C$_{22}$H$_4$F$_8$O$_2$ [P$\bar{1}$, No. 2]
functional: HSE06
computed band gap: 2.5 eV

La2 Ru1 Si2 [C2/m, No. 12]
functional: HSE06
computed band gap: 0.0 eV

chromium orthoniobate [Pbcn, No. 60]
functional: HSE06
computed band gap: 3.4 eV
expt.: CrNbO4 (alloy, P42/mnm): band gap 2.39 eV (UV-vis diffuse reflectance)

Ba2 Mn1 Se3 [Pnma, No. 62]
functional: HSE06
computed band gap: 2.5 eV

PuSbO5 [C2/c]
functional: HSE06
computed band gap: 3.1 eV

RbBaHgBr5 [C2/c]
functional: r²SCAN+rVV10
computed band gap: 2.9 eV

cesium titanium(IV) chloride [Fm$\bar{3}$m, No. 225]
functional: HSE06
computed band gap: 3.6 eV
expt.: Cs2TiCl6 (Fm-3m): optical gap 2.54 eV (film, optical absorption onset)

Cl2 Cu3 H6 O6 Zn1 [P$\bar{3}$m1, No. 164]
functional: HSE06
computed band gap: 3.8 eV

Hg1 Rb1 Se1 [Pmm2, No. 25]
functional: HSE06
computed band gap: 2.4 eV

Ca1 Na1 O12 Sc1 Si4 Zn1 [C2, No. 5]
functional: HSE06
computed band gap: 6.6 eV

Bi1 Cu2 O7 Sr2 Y1 [Ima2, No. 46]
functional: HSE06
computed band gap: 2.2 eV

Fe1 O6 Sr1 Te2 [C2/c, No. 15]
functional: HSE06
computed band gap: 2.7 eV

ordered Au$_3$In$_{0.5}$Ga$_{0.5}$ [P4/mmm, No. 123]
functional: r2SCAN
computed band gap: 0.0 eV

Al3 Ge3 Sc1 [R$\bar{3}$, No. 148]
functional: HSE06
computed band gap: 0.0 eV

Ce2 Cs3 Pu1 Te6 [C2/m, No. 12]
functional: r²SCAN+rVV10
computed band gap: 0.5 eV

O11 Ta2 W2 [C2, No. 5]
functional: HSE06
computed band gap: 3.5 eV